D019 Fe3Sn in P63/mmc
functional: MN15-L
density of states within about 0.4 eV of the Fermi energy: 0.562 states/eV per atom
spin polarization ratio near the Fermi energy: -47.96 %
highest spin magnetic moment among all atomic sites: 2.916 μ_B
observed: ordered moment 2.2 μB (for Fe, saturation magnetisation)

ZrPtZn2 in F-43m, (110) surface, 4.5 Å film
functional: LDA
calculated band gap: 0.00 eV

K3RbCdP2 in No. 160
functional: PET-OMat-S (machine-learned potential)
transverse elastic wave velocity in the polycrystal: 1.738 km/s
θD from elastic constants: 171.7 K

In4Bi3SbO8 in No. 166
functional: HSEsol
remark: doubtful
density of states within about 0.4 eV of the Fermi energy: 0.152 states/eV per atom